Calculated properties

compound; symmetry; system; theory; remark; result; experiment
tetragonal Ir2BaB2; I4/mmm, #139; -; PBEsol; -; "density of states within about 0.2 eV of the Fermi level 0.254 states/eV per atom; Drude plasma energy (mean over directions) 3.330 eV; Drude plasma energy (in the basal plane) 3.584 eV; Drude plasma energy (along c) 2.755 eV; resistivity times mean free path, ρλ (mean over directions) 25.14 10⁻¹⁶ Ω m²; resistivity times mean free path, ρλ (in the basal plane) 21.65 10⁻¹⁶ Ω m²"; -
orthorhombic Ge2SiN4; Imma, #74; (001)-plane biaxial strain: -1%; PBE; -; electron effective mass 0.40 m_e; -
SbVS4; P3m1; -3% biaxial strain in the (0001) plane, other dimensions held; PBE+D3(BJ); -; "density of states within about 0.2 eV of the Fermi level 0.449 states/eV per atom; spin polarisation near the Fermi level 24.99 %; largest spin moment on one atom 1.026 μB; energy relative to the unstrained cell 18.84 meV/atom; mean in-plane stress, positive in tension -5.230 GPa"; -
CdSnSe2; P4mm; on the lattice of CdSnS2; LDA; -; "density of states within about 0.2 eV of the Fermi level 0.333 states/eV per atom; mean Fermi velocity 4.132 10⁵ m/s"; -
InNbO4; P-4m2; -; GW (G₀W₀@PBE); -; theoretical band gap 3.04 eV; -
beta-SnS; Cmcm, #63; (100)-plane biaxial strain: -0.5%; MACE-MPA-0+D3(BJ) (machine-learned potential); -; "energy relative to the unstrained cell 0.176 meV/atom; mean in-plane stress, positive in tension -0.257 GPa"; -
ZrCu2Hg; Fm-3m; -; MACE-MPA-0 (machine-learned potential); -; "longitudinal speed of sound in a polycrystal 4.189 km/s; transverse speed of sound in a polycrystal 2.146 km/s; elastic Debye temperature 280.9 K"; -
trigonal Al3CuPt; P3m1, #156; (0001)-plane biaxial strain: +1%; PET-OMAD-S (machine-learned potential); without LO-TO splitting; highest zone-center phonon 362 cm-1; -
cubic Zr3GeO8; P-43m, #215; -; MACE-MPA-0 (machine-learned potential); -; bulk modulus 230 GPa; -
HfCrCN; R3m; at 5 GPa; PBE; -; "density of states within about 0.2 eV of the Fermi level 0.476 states/eV per atom; mean Fermi velocity 3.222 10⁵ m/s; spin polarisation near the Fermi level 54.91 %; largest spin moment on one atom 2.343 μB"; -
CaTiO3; Pm-3m; on the lattice of PbTiO3; PBEsol; -; theoretical band gap 1.79 eV; unstrained CaTiO3 (orthorhombic perovskite, Pnma): band gap = 3.46 eV
cubic ZrN; -; (001)-plane biaxial strain: +1%; r2SCAN; -; volume 12.3 Å³/atom; unstrained ZrN (Fm-3m): volume = 11.99 Å³/atom (diffraction)
rhombohedral Co2CaK2F8; R-3m, #166; -; r2SCAN; -; magnetic moment 0.46 μB/atom; -
tetragonal HfAl2SrO6; P4/mmm, #123; -; r2SCAN+rVV10; -; theoretical smallest direct gap 3.247 eV; -
orthorhombic Zn4PbSe5; Imm2, #44; -; LDA; -; volume 24.1 Å³/atom; -
orthorhombic Co2Sc3Ge3; Cmcm, #63; (001)-plane biaxial strain: +1%; MACE-MPA-0 (machine-learned potential); -; volume 16.6 Å³/atom; unstrained Co2Sc3Ge3 (Cmcm): volume = 16.76 Å³/atom (diffraction)
NiO; -; sheet; r2SCAN; -; "mean distance to the nearest neighbour 1.910 Å; height between the outermost atoms 0.000 Å; lattice constant a 2.701 Å; mean distance from the Ni site to its 4 nearest neighbours 1.910 Å"; -
tetragonal CuSi2; I4/mcm, #140; -; optB86b-vdW; -; density of states within about 0.2 eV of the Fermi level 0.409 states/eV per atom; -
Mg10ZnPb; P-62m; -0.75% biaxial strain in the (0001) plane; SevenNet-0 (machine-learned potential); -; volume 22.6 Å³/atom; -
CdF2; -; sheet; PBE; -; formation energy -2.09 eV/atom; -
Na2H2SbCl; Pm; at 4 GPa; PBE; -; volume 18.1 Å³/atom; -
tetragonal Al2NiCo; P4/mmm, #123; -; PBEsol; -; lowest optical phonon at the zone centre (negative if imaginary) 187.2 cm⁻¹; -
orthorhombic Al3Cu; Cmmm, #65; -; WC; -; volume 14.7 Å³/atom; -
tetragonal ZrO2; -; uniaxial [110] strain of -1%; PET-OMat-S (machine-learned potential); -; volume 11.5 Å³/atom; unstrained ZrO2 (P42/nmc): volume = 11.16 Å³/atom (diffraction)